| Formula | Symmetry | System | Method | Remark | Result | measured |
|---|---|---|---|---|---|---|
| NbP | I41md | +1% biaxial strain in the (001) plane | PBE | - | mean atomic volume 16.3 Å^3/atom | - |
| hexagonal TaNb3N4 | No. 187 | - | PBE | - | lattice parameter a 2.958 Å; cell parameter along the c axis 11.55 Å; density 9.789 g cm⁻³; mean nearest-neighbour (NN) spacing 2.234 Å; distance from tantalum to the closest atom in its first coordination shell 2.232 Å; longest Ta–neighbour distance in the first coordination sphere 2.232 Å | - |
| rock-salt mercuric sulfide | - | - | PBE+D3(BJ) | - | near-Fermi-level density of states (DOS, window half-width ≈ 0.2 eV) 0.447 states/eV per atom; average electron speed at the Fermi level 5.596 10⁵ m/s; energy relative to the P3221 phase 113.1 meV per atom | - |
| rhombohedral Sn4S7Se | No. 160 | - | PBEsol | - | mean atomic volume 23.5 Å^3/atom | - |
| marcasite-type ruthenium diantimonide | - | biaxially strained by -2% in the (001) plane | PBEsol | - | mean atomic volume 20.4 Å^3/atom | unstrained RuSb2 (Pnnm): volume = 21.05 Å³/atom (diffraction) |
| monoclinic Ga5AlN4P2 | No. 8 | - | PBE | - | calculated band gap 0.00 eV | - |
| orthorhombic FeCoPdNi | No. 47 | [010] axis strained uniaxially by +1.5% | PBEsol | - | longest Pd–neighbour distance in the first coordination sphere 2.588 Å; avg. transverse strain ε_T -0.556 % | - |
| hexagonal TaWS2Te2 | No. 187 | - | PBE+D3(BJ) | - | formation enthalpy -0.61 eV per atom | - |
| cubic ScRuCd2 | No. 225 | - | PBE | - | mean atomic volume 18.8 Å^3/atom | - |
| cubic Mg4N | No. 221 | - | r2SCAN | doubtful: it includes the strain energy of another functional's geometry | formation enthalpy -0.26 eV per atom | - |
| monoclinic BaSrCd4Si4 | No. 8 | - | PET-OMat-S (machine-learned potential) | - | minimum optical phonon frequency ω_min at the Γ point (imaginary modes negative) 53.37 1/cm | - |
| tetragonal MnCoNi | No. 107 | - | SevenNet-l3i5 (machine-learned potential) | not the ground state; without LO-TO splitting | ω_max(Γ) 294 1/cm | - |